Simulation summary

compound; symmetry; measured; method; average volume per atom [Å³ per atom]
O8 Sb4 Zr1; #117; -; r2SCAN+rVV10; 17.0
Mo2 Si3; #139; -; DFT-PBEsol; 13.5
HgSbO3; C2/m; -; DFT-HSE06; 18.3
Ba4 In6 O13; #45; volume 15.51 Å³/atom (diffraction); DFT-HSE06; 15.7
Cu1 Ni3 P8; #12; -; DFT-r2SCAN; 14.1
Hg1 Se3 Sn2; #12; -; r2SCAN+rVV10; 26.5
SnC2NH8I3; #1; -; optB86b-vdW; 17.3
ruthenium diboride; #166; RuB2 (Pmmn): volume 8.97 Å³/atom (diffraction); vdW-DF3-opt2; 8.9